Task: estimate the optB86b-vdW result for K2ZnC4N4 (Fd-3m).
Answer: formation energy -0.17 eV per atom
As measured, it has a formation enthalpy of -100 kJ/mol (298 K).

Q: What does r²SCAN-L give for rock-salt NaBr (Fm-3m)?
A: The formation energy is -1.75 eV per atom.
In the lab, NaBr (Fm-3m) shows a formation enthalpy of -361 kJ/mol (compiled standard enthalpy).

Task: estimate the HSE06+D3 result for P-phase NbNaO3 (Pbcm).
Answer: formation energy -2.61 eV per atom
When it is measured, the formation enthalpy is -1315.9 kJ/mol (298 K).

Task: estimate the vdW-DF2 result for MnPb2O4 (P-421c).
Answer: formation energy -1.66 eV per atom

Task: estimate the HSEsol result for KIn(TeO3)2 (Pnma).
Answer: formation energy -1.40 eV per atom

Q: What does r²SCAN+D4 give for Fe2P-type Pt2Ge (P-62m)?
A: The formation energy is -0.37 eV per atom.

Task: estimate the r²SCAN+rVV10, corrected for spin-orbit coupling result for zinc-blende HgSe (F-43m).
Answer: formation energy -0.24 eV per atom
In experiments on it, the formation enthalpy is -43.3 kJ/mol.

Q: What does B3LYP give for NbCuK2S4 (Fddd)?
A: The formation energy is -1.29 eV per atom.

Q: What does SCAN give for full-Heusler VRu2Ge?
A: The formation energy is -0.50 eV per atom.

Task: estimate the PBE0 result for GaMnFe2 (Fm-3m).
Answer: formation energy -0.05 eV per atom

Task: estimate the revPBE+D3 result for SnGaKSe4 (I222).
Answer: formation energy -0.67 eV per atom

Task: estimate the GGA-PBE result for B20 AlPt (P213).
Answer: formation energy -1.04 eV per atom
When AlPt (P213) is measured, the formation enthalpy is -47.95 kcal/mol (298 K).